DFT results

Q: What does DFT-HSE06 give for Be3CdSeTe3 (R3m, no. 160)?
A: The calculated Eg (direct) is 1.742 eV and the directionally averaged hole effective mass (harmonic mean) is 0.371 m_0.

Q: What does DD-RSH-CAM give for SeICl (P1, no. 1)?
A: The calculated Eg (direct) is 2.438 eV.

Q: What does DFT-HSE06 give for MgZnO2 (P-4m2, no. 115)?
A: The calculated Eg (direct) is 3.683 eV.
In the lab, MgZnO2 (alloy, P63mc) shows a band gap of 4.5 eV (film).

Task: estimate the HISS+SOC result for Zn3SSeTe (Cm, no. 8).
Answer: calculated Eg (direct) 2.417 eV and directionally averaged hole effective mass (harmonic mean) 0.305 m_0

Q: What does MGGAC give for Mg2CdO3 (P-3m1, no. 164)?
A: The calculated Eg (direct) is 3.110 eV.

Task: estimate the HISS result for Ag2VAsO6 (P-1).
Answer: calculated Eg (direct) 3.562 eV

Task: estimate the DFT-HSE06 result for PbNb2O6 (C2/m, no. 12).
Answer: calculated Eg (direct) 4.028 eV

Q: What does CAM-B3LYP give for ZnAlAsS (R3m, no. 160) (in the unit cell of ZnAlPS)?
A: The calculated Eg (direct) is 5.185 eV.

Q: What does DD-PBE0 give for InGa2N3 (Imm2, no. 44) (biaxial ε∥ = +2%, (100) plane)?
A: The calculated Eg (direct) is 1.185 eV.

Task: estimate the DFT-HSE06 result for Cs3AgF6 (P-1) (at 4 GPa) (remark: doubtful: the cells may be in different spin or electronic states, so their differences needn't come from the stated change).
Answer: calculated Eg (direct) 2.301 eV

Q: What does HISS+SOC give for Al2InGaNSb3 (Amm2)?
A: The calculated Eg (direct) is 0.865 eV and the directionally averaged hole effective mass (harmonic mean) is 0.441 m_0.

Q: What does HISS+SOC give for Al5P2AsSb2 (R3m, no. 160) (biaxial ε∥ = -3%, (0001) plane)?
A: The calculated Eg (direct) is 1.437 eV, the energy difference ΔE with respect to the unstrained lattice is 23.40 meV atom⁻¹ and the mean in-plane stress (negative in compression) is -5.415 GPa.

Q: What does DFT (LDA) give for KTlPb2Cl6 (R3, no. 146) (remark: doubtful: it relaxed to a cell whose proportions differ from the given one's by over 8%)?
A: The calculated Eg (direct) is 3.198 eV.

Task: estimate the DFT (LDA) result for C2HgN2 (I-42d) (at 2 GPa).
Answer: calculated Eg (direct) 4.495 eV

Q: What does DFT-HSE06 give for IrAsTe (Pmn21) (-1% biaxial strain in the (100) plane)?
A: The calculated Eg (direct) is 2.045 eV, the energy difference ΔE with respect to the unstrained lattice is 3.911 meV atom⁻¹ and the mean in-plane stress (negative in compression) is -3.150 GPa.

Task: estimate the B3PW91 result for CaCO3 (Imm2, no. 44).
Answer: calculated Eg (direct) 7.304 eV

Q: What does N12-SX give for MgSnSe3 (R-3)?
A: The calculated Eg (direct) is 1.131 eV.

Q: What does evGW0@PBEsol give for MgCd3S4 (I-42m)?
A: The calculated Eg (direct) is 2.759 eV.

Task: estimate the r2SCANh result for zinc-blende SiGe (F-43m).
Answer: calculated Eg (direct) 2.700 eV

Q: What does DFT-HSE06 give for TiPtS2Se2 (C2/m, no. 12)?
A: The calculated Eg (direct) is 0.811 eV.

Task: estimate the N12-SX result for Cd5S4Se (Cm, no. 8).
Answer: calculated Eg (direct) 1.994 eV

Q: What does r2SCAN+D3(BJ)-ATM+SOC give for In2Ga3Sb3As2 (R3m, no. 160) (remark: doubtful: the gap is so narrow that the bands may be crossed or inverted)?
A: The calculated Eg (direct) is 0.018 eV.

Task: estimate the HISS result for In6P3AsSb2 (P3m1, no. 156).
Answer: calculated Eg (direct) 0.231 eV

Task: estimate the PBE0-1/3 result for Ba2Zn2AsSbF2 (P4mm) (-1% uniaxial strain along [100]).
Answer: calculated Eg (direct) 1.693 eV